Simulation summary

Compound, Symmetry, System, experiment, Functional, Remark, Result
SrBi2ZrO6 (strontium bismuth zirconium oxide), R3, -, -, SevenNet-0 (machine-learned potential), -, bulk elastic modulus 67 GPa
intermetallic RuPt3Ni2, P3m1, -, -, r2SCAN, -, magnetic moment per atom 0.42 μB/atom
ZnSiO3, Amm2, -, ZnSiO3 (C2/c): volume 11.05 Å³/atom (diffraction), HSE06, -, average volume per atom 13.1 Å³/atom
RbLiCdS2 (rubidium lithium cadmium sulfide), I-4m2, -, -, r2SCAN, -, one-third of the trace of the high-frequency dielectric tensor 4.094; n∞ (orientational average) 2.023; signed birefringence (nε − nω) -0.152
HfTiCN, R3m, on the lattice of VTiCN, -, PBEsol, -, basal-plane ρλ 8.688 10⁻¹⁶ Ω m²; ρλ along the c-axis 8.056 10⁻¹⁶ Ω m²
Ruddlesden-Popper Sr2TiO4, I4/mmm, +0.5% biaxial strain in the (110) plane, unstrained Sr2TiO4 (I4/mmm): volume 13.58 Å³/atom (diffraction), PET-OMAD-S (machine-learned potential), -, average volume per atom 13.5 Å³/atom
MgY2N, P63/mmc, -, -, PBEsol, -, bulk elastic modulus 64 GPa
Cs2K2Mg4SbAs3, I4mm, +1.5% biaxial strain in the (001) plane, -, r2SCAN, -, total energy per atom referenced to zero strain 2.251 meV atom⁻¹; direction-averaged in-plane stress σip (positive for tension) 0.764 GPa
TlF, P4/nmm, at 1 GPa, TlF (P4/nmm) at ambient pressure: volume 21.91 Å³/atom (diffraction), LDA, -, average volume per atom 18.4 Å³/atom
InB3Sb2As2, Amm2, -3% biaxial strain in the (001) plane, -, r2SCAN, without LO-TO splitting, maximum zone-center phonon frequency (no LO-TO splitting) 631 1/cm
TaZr3C4, Pm-3m, on the lattice of TaTi3C4, -, r2SCAN, -, "near-Fermi-level density of states (DOS, window half-width ≈ 0.2 eV) 0.185 states/eV per atom"
intermetallic Sr3In4, Immm, -, -, optB88-vdW, doubtful: it includes the strain energy of another functional's geometry, enthalpy of formation -0.47 eV per atom